DFT results

We ran DFT (PBEsol) on Tl2Bi2TeSe3 (Cm) and found that its transverse acoustic velocity vT in polycrystalline form is 1.621 km s⁻¹ and its elastic Debye temperature θD is 172.9 K.
When ordered Na0.5Li1.5S (Pn-3m) is calculated with PET-OMAD-S (machine-learned potential), the transverse acoustic velocity vT in polycrystalline form is 2.998 km s⁻¹ and the elastic Debye temperature θD is 384.6 K.
When ordered Na0.25Li0.75Br (Pm-3m) is calculated with PET-OMAD-S (machine-learned potential), the transverse acoustic velocity vT in polycrystalline form is 2.203 km s⁻¹ and the elastic Debye temperature θD is 261.3 K.
When ScInAlN3 (P3m1) (+3% uniaxial strain along [0001]) is calculated with DFT (PBEsol), the transverse acoustic velocity vT in polycrystalline form is 4.477 km s⁻¹ and the elastic Debye temperature θD is 667.8 K.
When cubic Mg2Si (+1% uniaxial strain along [111]) is calculated with DFT (PBEsol), the transverse acoustic velocity vT in polycrystalline form is 4.795 km s⁻¹ and the elastic Debye temperature θD is 567.7 K. When unstrained Mg2Si (Fm-3m) is measured, the Debye temperature is 578 K (from elastic constants, from measured elastic constants).
We ran PET-OMAD-S (machine-learned potential) on YLu2B6 (R-3m) and found that its transverse acoustic velocity vT in polycrystalline form is 4.263 km s⁻¹ and its elastic Debye temperature θD is 627.4 K.
When wurtzite BeO (P6_3mc) (-1% biaxial strain in the (0001) plane) is calculated with DFT (PBEsol), the transverse acoustic velocity vT in polycrystalline form is 7.165 km s⁻¹ and the elastic Debye temperature θD is 1248 K. Experimentally, unstrained BeO (P63mc) has a Debye temperature of 1173 K. Experimentally, unstrained BeO (bromellite, P63mc) has a transverse speed of sound of 7.345 km/s (polycrystal, 298 K, ultrasonic interferometry).
We ran DFT (PBEsol) on Ba2MoWO8 (I-4) and found that its transverse acoustic velocity vT in polycrystalline form is 2.089 km s⁻¹ and its elastic Debye temperature θD is 274.4 K.
When Mg8Pb3Ge (Pm-3m) is calculated with PET-OMAD-S (machine-learned potential), the transverse acoustic velocity vT in polycrystalline form is 2.339 km s⁻¹ and the elastic Debye temperature θD is 262.1 K.
When ordered Mg0.5Zn0.5Te (P-4m2) is calculated with PET-OMAD-S (machine-learned potential), the transverse acoustic velocity vT in polycrystalline form is 1.851 km s⁻¹ and the elastic Debye temperature θD is 197.6 K.
We ran PET-OMAD-S (machine-learned potential) on BeHg3Te4 (P-43m) and found that its transverse acoustic velocity vT in polycrystalline form is 1.433 km s⁻¹ and its elastic Debye temperature θD is 152.8 K.
We ran DFT-LDA on Mg2TiSiO6 (R3) and found that its transverse acoustic velocity vT in polycrystalline form is 5.208 km s⁻¹ and its elastic Debye temperature θD is 822.9 K.
We ran PET-OMAD-S (machine-learned potential) on Zr2VB6 (R-3m) and found that its transverse acoustic velocity vT in polycrystalline form is 5.902 km s⁻¹ and its elastic Debye temperature θD is 918.2 K.
When tetragonal PbTiO3 (+0.8% biaxial strain in the (001) plane) is calculated with DFT (PBEsol), the transverse acoustic velocity vT in polycrystalline form is 2.457 km s⁻¹ and the elastic Debye temperature θD is 349.3 K. Measurements on unstrained PbTiO3 (P4mm) find a Debye temperature of 337 K (polycrystal, calorimetric, specific heat).
When ordered ScAs0.5P0.5 (P4/mmm) is calculated with DFT (PBEsol), the transverse acoustic velocity vT in polycrystalline form is 3.791 km s⁻¹ and the elastic Debye temperature θD is 469.6 K.
When Nb4FeRu3Sb4 (P-43m) is calculated with DFT (PBEsol), the transverse acoustic velocity vT in polycrystalline form is 2.863 km s⁻¹ and the elastic Debye temperature θD is 360.3 K.
We ran DFT (PBEsol) on ScAlN2 (R-3m) (-1.6% biaxial strain in the (0001) plane) and found that its transverse acoustic velocity vT in polycrystalline form is 6.395 km s⁻¹ and its elastic Debye temperature θD is 995.6 K.
We ran DFT (PBEsol) on InBN2 (P-4m2) and found that its transverse acoustic velocity vT in polycrystalline form is 4.210 km s⁻¹ and its elastic Debye temperature θD is 650.0 K.
We ran PET-OMAD-S (machine-learned potential) on RuRh2Al3 (P-3m1) and found that its transverse acoustic velocity vT in polycrystalline form is 3.688 km s⁻¹ and its elastic Debye temperature θD is 518.1 K.
We ran DFT (PBEsol) on Li4Zn4PN3 (P-43m) and found that its transverse acoustic velocity vT in polycrystalline form is 3.584 km s⁻¹ and its elastic Debye temperature θD is 534.0 K.
When 2H-Si0.5Ge0.5 (-1.6% biaxial strain in the (0001) plane) is calculated with DFT (PBEsol), the transverse acoustic velocity vT in polycrystalline form is 3.795 km s⁻¹ and the elastic Debye temperature θD is 456.8 K.
We ran DFT (PBEsol) on SrGaSnH (P3m1) (+1.5% uniaxial strain along [0001]) and found that its transverse acoustic velocity vT in polycrystalline form is 2.466 km s⁻¹ and its elastic Debye temperature θD is 291.3 K.
We ran PET-OMAD-S (machine-learned potential) on ordered YSb0.5P0.5 (P4/mmm) and found that its transverse acoustic velocity vT in polycrystalline form is 2.845 km s⁻¹ and its elastic Debye temperature θD is 319.8 K.
When 2H-ZnS (started as wurtzite) is calculated with DFT (PBEsol), the transverse acoustic velocity vT in polycrystalline form is 2.835 km s⁻¹ and the elastic Debye temperature θD is 352.3 K. In experiments on ZnS (phase not stated), the Debye temperature is 336 K. In experiments on ZnS (sphalerite, F-43m), the transverse speed of sound is 2.56 km/s.
When Lu3TiH8 (Pm-3m) is calculated with PET-OMAD-S (machine-learned potential), the transverse acoustic velocity vT in polycrystalline form is 2.767 km s⁻¹ and the elastic Debye temperature θD is 440.0 K.